Computed values

We ran DFT (PBEsol) on Ag7Al (I4/mmm, tetragonal) and found that its volume is 16.4 Å³ per atom.

When NiIr2Si2 (C2/m, monoclinic) is calculated with HSE06 hybrid DFT, the volume is 13.3 Å³ per atom.

We ran DFT (PBEsol) on chalcopyrite AgInSe2 and found that its volume is 27.3 Å³ per atom. In the lab, it shows a volume of 27.27 Å³/atom (diffraction).

When Ti2VTa2C5 (Cm, monoclinic) is calculated with HSE06 hybrid DFT, the volume is 10.2 Å³ per atom.

When Ba3Sn2 (P43212, tetragonal) is calculated with r2SCAN meta-GGA, the volume is 40.1 Å³ per atom.

We ran MACE-MPA-0 (machine-learned potential) on GeCr2VSe6 (R3, rhombohedral) and found that its volume is 21.1 Å³ per atom.

When W2Si3Ge (Amm2, orthorhombic) is calculated with DFT (PBEsol), the volume is 14.0 Å³ per atom.

When MnFePtNi3 (P4mm, tetragonal) is calculated with MACE-MPA-0 (machine-learned potential), the volume is 12.4 Å³ per atom.

When La4Cu4AsP3 (Imm2, orthorhombic) is calculated with PET-OMat-S (machine-learned potential), the volume is 20.4 Å³ per atom.

We ran PET-OMAD-S (machine-learned potential) on Pd6InSn7 (Cm) and found that its volume is 20.6 Å³ per atom.

When Eu2ZnCu3Ga4 (Cm, monoclinic) is calculated with r2SCAN meta-GGA, the volume is 18.2 Å³ per atom.

When Rb2LiAlF6 (P-3m1, trigonal) is calculated with r2SCAN meta-GGA, the volume is 14.6 Å³ per atom.

When Sr3As2 (Immm) is calculated with PET-OMAD-S (machine-learned potential), the volume is 39.3 Å³ per atom.

When TaVSn2Se8 (P-1, triclinic) is calculated with r2SCAN+D3(BJ), the volume is 24.4 Å³ per atom.

When Ba2SrSnO (P4/mmm, tetragonal) is calculated with DFT-LDA, the volume is 28.9 Å³ per atom.

We ran MACE-MPA-0 (machine-learned potential) on NiAg2Cu4 (Cm, monoclinic) and found that its volume is 13.6 Å³ per atom.